InAlAsP in Pmm2, orthorhombic was studied in GW (G0W0@PBE), where its calculated E$_{g}$ equals 1.74 eV.
Within LAK, β-P$_{4}$S$_{5}$ is found to have a calculated E$_{g}$ of 2.78 eV.
As measured, Si3N4 (amorphous) at ambient pressure has a band gap of 5.0 eV (298 K). Within HSE06, willemite-II Si3N4 in I-43d (at 20 GPa) is found to have a calculated E$_{g}$ of 5.62 eV.
Within PBE, Si$_{2}$GeSn in Cm, monoclinic (-0.5% biaxial strain in the (001) plane) is found to have a calculated E$_{g}$ of 0.00 eV.
Within HSE06@PBE, a 2D sheet of BiSb$_{3}$Se$_{2}$Te$_{4}$ (+0.5% biaxial strain in its plane) is found to have a calculated E$_{g}$ of 1.03 eV.
V$_{3}$Mn$_{3}$Sn$_{2}$ in Pm, monoclinic (+1% uniaxial strain along [010]) was studied in LDA, where its calculated E$_{g}$ equals 0.00 eV.
AgPbF$_{6}$ in P-1, triclinic (on the lattice of AgSnF6) was studied in PBE+D3(BJ), where its calculated E$_{g}$ equals 0.00 eV.
In the lab, Zn0.8Mg0.2O (alloy, wurtzite, P63mc) shows an optical gap of 3.75 eV (film, 300 K, nominal composition, Mg fraction 0.1725 by EDX, Tauc plot of absorption). Within PBEsol, MgZn4O5 in P3m1 (-1% biaxial strain in the (0001) plane) is found to have a calculated E$_{g}$ of 0.90 eV.
Within LDA, InGaAsSb in P3m1, trigonal (-2.4% biaxial strain in the (0001) plane) is found to have a calculated E$_{g}$ of 0.00 eV.
Within PBEsol, Ir$_{2}$GeSi in P2$_{1}$/m, monoclinic is found to have a calculated E$_{g}$ of 0.00 eV.
Zn$_{8}$Se$_{7}$Te in R3m, rhombohedral was studied in PBEsol, where its calculated E$_{g}$ equals 0.37 eV.
MnNiAgGa in P4mm, tetragonal was studied in PBE, where its calculated E$_{g}$ equals 0.00 eV.
A 2D sheet of CuSe was studied in HSEsol, where its calculated E$_{g}$ equals 0.00 eV.
As measured, BN (P-6m2) has an optical gap of 6.04 eV (deep-UV cryogenic micro-photoluminescence of the exciton). Within LDA, BN in P-6m2 is found to have a calculated E$_{g}$ of 4.20 eV.
Within LDA, AlScO$_{3}$ in Pm-3m, cubic is found to have a calculated E$_{g}$ of 1.42 eV.
Measurements on unstrained ZrN (NaCl type, Fm-3m) find a band gap of 0 eV (a metal, no gap). Within vdW-DF, rock salt ZrN (+1.5% biaxial strain in the (110) plane) is found to have a calculated E$_{g}$ of 0.00 eV.
Within HSE06@PBE, Cd4Zn2S3Se3 in P3m1 (+3% shear strain between [11-20] and [0001]) is found to have a calculated E$_{g}$ of 1.61 eV.
Experimentally, unstrained ZnV2O6 (C2/m) has a band gap of 2.09 eV (powder, diffuse reflectance). Within optB88-vdW, brannerite-type ZnV$_{2}$O$_{6}$ (-0.8% biaxial strain in the (001) plane) is found to have a calculated E$_{g}$ of 2.23 eV.
Within r2SCAN, NaGaSe$_{2}$ in I-42d, tetragonal is found to have a calculated E$_{g}$ of 2.41 eV.
Al$_{3}$InN$_{4}$ in Cm, monoclinic (+0.75% uniaxial strain along [010]) was studied in HSE06@PBE, where its calculated E$_{g}$ equals 3.52 eV.
Within LDA, Sc4GaN5 in C2/m (-2% biaxial strain in the (100) plane) is found to have a calculated E$_{g}$ of 0.26 eV.
Within PBEsol0, ScGaO$_{3}$ in R3c, rhombohedral is found to have a calculated E$_{g}$ of 5.90 eV.
Pb$_{3}$ZrTi$_{2}$O$_{9}$ in Pmm2, orthorhombic was studied in HSE06, where its calculated E$_{g}$ equals 3.38 eV.
Within GW (G0W0@PBEsol), ZrHfO$_{4}$ in P-4m2, tetragonal (+1% biaxial strain in the (001) plane) is found to have a calculated E$_{g}$ of 5.76 eV.